[PET-MAD-S 1.6 (machine-learned potential)] Ba2TiSTe2Se in Immm: mean atomic volume = 30.6 Å^3/atom
[DFT-PBEsol] Hf3Sc3Ru4Ir2 in P4/mmm: C33 = 347.4 GPa, C44 = 83.37 GPa, νH = 0.300, polycrystalline P-wave velocity = 5.050 km/s, polycrystalline transverse sound velocity = 2.698 km/s, elastic-constant Debye temperature TD = 353.7 K
[DFT-PBEsol] Zr2InGe in P4/mmm: 589 nm reflectivity = 61.38 %, RI at 589 nm = 2.830, extinction coefficient at 589 nm = 3.827, RI at 193 nm = 1.140, extinction coefficient at 193 nm = 2.705
[DFT-PBEsol] PtNi4 in I4/m, +2.4% biaxial strain in the (001) plane: mean atomic volume = 11.6 Å^3/atom
[PET-OMat-S (machine-learned potential)] wolframite InTaO4 in P2/c, -1% biaxial strain in the (001) plane: mean atomic volume = 12.4 Å^3/atom [measured: unstrained InTaO4 (P2/c): volume = 11.98 Å³/atom (diffraction)]
[DFT-HSE06] tetragonal Au2InGaTe4 in I-42m: calculated energy gap = 0.00 eV
[GLLB-SC] monoclinic Li2AgAsSeS3 in Cm, biaxial ε∥ = +2.4%, (100) plane: calculated lowest direct bandgap = 2.836 eV
[rigid-ion Morse (force field)] SrZrO3 in Pnma, +2% biaxial strain in the (100) plane: mean atomic volume = 14.4 Å^3/atom [measured: unstrained SrZrO3 (Pnma): volume = 13.79 Å³/atom (diffraction)]
[r2SCAN+rVV10] monoclinic Zr2Pt2Te3Se5 in Pm, uniaxially strained by +1.6% along [010]: unit-cell edge length a = 6.640 angstrom, b = 3.914 angstrom, cell parameter along the c axis = 11.90 angstrom, mass density = 7.246 g/cm3, average nearest-neighbor distance = 2.658 angstrom, minimum first-shell distance around Pt = 2.569 angstrom
[DFT-PBEsol] D019 Fe3Ge in P63/mmc: calculated energy gap = 0.00 eV
[DFT-r2SCAN] Sc5Co in C2/m, -1% biaxial strain in the (001) plane: unit-cell edge length a = 10.97 angstrom, b = 3.245 angstrom, cell parameter along the c axis = 7.753 angstrom, mass density = 3.678 g/cm3, average nearest-neighbor distance = 2.759 angstrom, minimum first-shell distance around Co = 2.594 angstrom
[DFT-PBEsol] anti-CdI2-type Ta2C, biaxial ε∥ = -1.5%, (11-20) plane: density of states within about 0.2 eV of the Fermi energy = 0.244 states/eV per atom, strain energy per atom = 11.67 meV atom⁻¹, half-trace of the in-plane stress tensor (compression negative) = -8.854 GPa
[DFT-HSE06] trigonal Co6NiSn2Si2 in P3m1: density of states within about 0.4 eV of the Fermi energy = 0.272 states/eV per atom, near-EF spin polarization = -20.92 %, largest on-site spin moment = 1.913 μ_B
[DFT-HSE06] orthorhombic NaAs3O4Br2 in Amm2: calculated lowest direct bandgap = 2.552 eV, mh* (harmonic average over directions) = 0.923 mₑ
[MACE-MPA-0 (machine-learned potential)] cubic InFeIr2 in Pm-3m: largest normal-mode wavenumber at the simulation cell's Brillouin-zone center = 226.1 1/cm, energy relative to the ordered Fm-3m structure = -32.43 meV atom⁻¹
[TASK] 3R-Lu2CCl2, uniaxially strained by -2% along [1-100] (remark: doubtful): electron band mass = 0.50 mₑ